{"formula": "rock-salt PbTe", "case": "P_{Pb} center, 1 of 16 replaced", "xc": "r2SCAN", "lattice constant a [Å]": 6.538, "mean distance from the doped site to its 6 nearest neighbours [Å]": 3.171, "change in volume per atom [%]": 0.040}
{"formula": "NbWPd₂Si₂", "sg": "#11", "case": "Pt_{Pd} center (site 1 of 2), 1 of 8 replaced", "xc": "r2SCAN", "lattice constant a [Å]": 6.402, "lattice constant b [Å]": 3.716, "lattice constant c [Å]": 7.452, "mean distance from the doped site to its 4 nearest neighbours [Å]": 2.421, "change in volume per atom [%]": 0.258}
{"formula": "ScPd14Au", "sg": "P4/mmm", "xc": "r2SCAN", "lattice constant a [Å]": 5.552, "lattice constant c [Å]": 7.918}
{"formula": "Sc₂NiAl", "sg": "#25", "xc": "r2SCAN", "lattice constant a [Å]": 3.259, "lattice constant b [Å]": 4.529, "lattice constant c [Å]": 4.804}
{"formula": "B2 TiRu", "sg": "Pm-3m", "case": "Hf substituting for Ru, 1 in 16", "xc": "r2SCAN", "lattice constant a [Å]": 3.085, "mean distance from the doped site to its 8 nearest neighbours [Å]": 2.747, "change in volume per atom [%]": 1.737}
{"formula": "Pd₅AgSi", "sg": "#123", "case": "Pt_{Pd} center (12-fold site), 1 of 20 replaced", "xc": "r2SCAN", "lattice constant a [Å]": 3.957, "lattice constant c [Å]": 6.886, "mean distance from the doped site to its 12 nearest neighbours [Å]": 2.828, "change in volume per atom [%]": 0.062}
{"formula": "Ta₂Ni₅", "sg": "#15", "xc": "r2SCAN", "lattice constant a [Å]": 8.096, "lattice constant b [Å]": 10.94, "lattice constant c [Å]": 5.015}
{"formula": "TaNb₂W₈", "sg": "#12", "xc": "r2SCAN", "lattice constant a [Å]": 16.33, "lattice constant b [Å]": 3.193, "lattice constant c [Å]": 7.157, "density [g/cm³]": 16.94, "mean distance to the nearest neighbour [Å]": 2.751, "β of the conventional cell [°]": 105.2}
{"formula": "FrRbMnF₅", "sg": "#47", "case": "Ge_{Mn} center, 1 of 4 replaced", "xc": "HSE06", "lattice constant a [Å]": 4.197, "lattice constant b [Å]": 6.175, "lattice constant c [Å]": 6.764, "mean distance from the doped site to its 4 nearest neighbours [Å]": 1.798, "change in volume per atom [%]": 1.752}
{"formula": "RbNaHg₂Br₆", "sg": "#148", "case": "In_{Hg} center, 1 of 8 replaced", "xc": "PBEsol", "lattice constant a [Å]": 7.176, "lattice constant c [Å]": 24.77, "mean distance from the doped site to its 6 nearest neighbours [Å]": 2.706, "change in volume per atom [%]": 1.380}
{"formula": "Ba3Zn2Sn2", "sg": "C2/m", "case": "Al substituting for Zn, 1 in 8", "xc": "r2SCAN", "lattice constant a [Å]": 12.64, "lattice constant b [Å]": 5.055, "lattice constant c [Å]": 8.366, "mean distance from the doped site to its 3 nearest neighbours [Å]": 2.765, "change in volume per atom [%]": 0.438}
{"formula": "GeSi₃C₃Sn", "sg": "#156", "case": "P_{Si} center (site 2 of 6), 5.56% P doping", "xc": "r2SCAN", "lattice constant a [Å]": 3.395, "lattice constant c [Å]": 22.67, "mean distance from the doped site to its 3 nearest neighbours [Å]": 2.256, "change in volume per atom [%]": 0.484}
{"formula": "Cs₂AgPbCl₆", "sg": "#87", "xc": "PBEsol", "lattice constant a [Å]": 7.505, "lattice constant c [Å]": 10.57}
{"formula": "La₄Te₇", "sg": "#35", "case": "I_{Te} center (5-fold site), 1 of 21 replaced", "xc": "r2SCAN", "lattice constant a [Å]": 9.080, "lattice constant b [Å]": 9.081, "lattice constant c [Å]": 9.162, "mean distance from the doped site to its 5 nearest neighbours [Å]": 3.435, "change in volume per atom [%]": 0.532}
{"formula": "TiVS₃", "sg": "#11", "case": "Se_{S} center (4-fold site), 1 of 18 replaced", "xc": "r2SCAN", "lattice constant a [Å]": 6.048, "lattice constant b [Å]": 3.330, "lattice constant c [Å]": 8.565, "mean distance from the doped site to its 4 nearest neighbours [Å]": 2.530, "change in volume per atom [%]": 0.701}
{"formula": "MnP-type IrSi", "sg": "Pnma", "xc": "r2SCAN", "lattice constant a [Å]": 5.537, "lattice constant b [Å]": 3.265, "lattice constant c [Å]": 6.254, "density [g/cm³]": 12.94, "mean distance to the nearest neighbour [Å]": 2.404, "shortest distance between two atoms [Å]": 2.404, "observed": "a = 5.546 Å (powder, on the paper's own axes), density = 13.065 g/cm³ (X-ray)"}
{"formula": "BaAg₂Sn₂", "sg": "#139", "case": "Ca_{Ba} center, 1 of 5 replaced", "xc": "r2SCAN", "lattice constant a [Å]": 4.796, "lattice constant c [Å]": 11.56, "mean distance from the doped site to its 16 nearest neighbours [Å]": 3.699, "change in volume per atom [%]": -1.731}
{"formula": "Ag₇Sn₃", "sg": "#12", "xc": "r2SCAN", "lattice constant a [Å]": 15.59, "lattice constant b [Å]": 4.193, "lattice constant c [Å]": 6.068, "density [g/cm³]": 9.501, "mean distance to the nearest neighbour [Å]": 2.959, "β of the conventional cell [°]": 101.7}
{"formula": "Cr₃Pd₇", "sg": "#12", "xc": "r2SCAN", "remark": "not the ground state", "lattice constant a [Å]": 14.05, "lattice constant b [Å]": 3.963, "lattice constant c [Å]": 5.484, "density [g/cm³]": 10.11, "mean distance to the nearest neighbour [Å]": 2.668, "β of the conventional cell [°]": 104.2}
{"formula": "Li2ClBr", "sg": "I-42d", "case": "I substituting for Cl, 1 in 8", "xc": "r2SCAN", "lattice constant a [Å]": 5.721, "lattice constant c [Å]": 11.31, "mean distance from the doped site to its 4 nearest neighbours [Å]": 2.690, "change in volume per atom [%]": 3.290}
{"formula": "In₆Ga₂As₇Sb", "sg": "#8", "xc": "r2SCAN", "lattice constant a [Å]": 7.415, "lattice constant b [Å]": 4.282, "lattice constant c [Å]": 28.21}
{"formula": "AgFeRh₄Ga₂", "sg": "#123", "xc": "PBEsol", "lattice constant a [Å]": 4.213, "lattice constant c [Å]": 6.192, "density [g/cm³]": 10.80, "mean distance to the nearest neighbour [Å]": 2.588, "mean distance from Ga to its 8 nearest neighbours [Å]": 2.615}
{"formula": "Zn5S4Te", "sg": "I-4", "xc": "HSE06", "lattice constant a [Å]": 8.796, "lattice constant c [Å]": 5.569, "density [g/cm³]": 4.492, "mean distance to the nearest neighbour [Å]": 2.380, "shortest distance between two atoms [Å]": 2.353}
{"formula": "Ta₂NbWS₈", "sg": "#25", "case": "As_{S} center (site 4 of 4), 1 of 32 replaced", "xc": "r2SCAN+D3(BJ)", "lattice constant a [Å]": 3.294, "lattice constant b [Å]": 12.27, "lattice constant c [Å]": 5.700, "mean distance from the doped site to its 3 nearest neighbours [Å]": 2.565, "change in volume per atom [%]": 0.262}
{"formula": "CoCu₆", "sg": "#166", "xc": "PBEsol", "lattice constant a [Å]": 2.502, "lattice constant c [Å]": 43.27}
{"formula": "tetragonal perovskite KNbO₃", "case": "Na_{K} center, 1 of 8 replaced", "xc": "PBEsol", "lattice constant a [Å]": 3.963, "lattice constant c [Å]": 4.062, "mean distance from the doped site to its 12 nearest neighbours [Å]": 2.821, "change in volume per atom [%]": -0.438}
{"formula": "Pt₃Ni₂Au", "sg": "#123", "xc": "PBEsol", "lattice constant a [Å]": 2.725, "lattice constant c [Å]": 11.21, "density [g/cm³]": 17.94, "mean distance to the nearest neighbour [Å]": 2.609, "shortest distance between two atoms [Å]": 2.582}
{"formula": "Bi₂SbGaTe₆", "case": "2D sheet", "xc": "r2SCAN", "lattice constant a [Å]": 4.238, "lattice constant b [Å]": 7.483, "height between the outermost atoms [Å]": 7.584}
{"formula": "In3Ga2Al3As8", "sg": "Cm", "xc": "r2SCAN", "lattice constant a [Å]": 13.70, "lattice constant b [Å]": 4.126, "lattice constant c [Å]": 14.29}
{"formula": "NaTl₂MnCl₆", "sg": "#87", "case": "Sr_{Na} center, 1 of 5 replaced", "xc": "r2SCAN", "lattice constant a [Å]": 7.002, "lattice constant c [Å]": 10.79, "mean distance from the doped site to its 6 nearest neighbours [Å]": 2.820, "change in volume per atom [%]": 2.548}
{"formula": "Co₄NiSi₅", "sg": "#83", "xc": "r2SCAN", "lattice constant a [Å]": 6.193, "lattice constant c [Å]": 2.750}
{"formula": "ordered WSe₁.₂₅Te₀.₇₅", "sg": "#8", "case": "P_{Se} center (site 2 of 5), 10% P doping", "xc": "r2SCAN+D3(BJ)", "lattice constant a [Å]": 27.51, "lattice constant b [Å]": 3.393, "lattice constant c [Å]": 5.847, "mean distance from the doped site to its 3 nearest neighbours [Å]": 2.385, "change in volume per atom [%]": -0.665}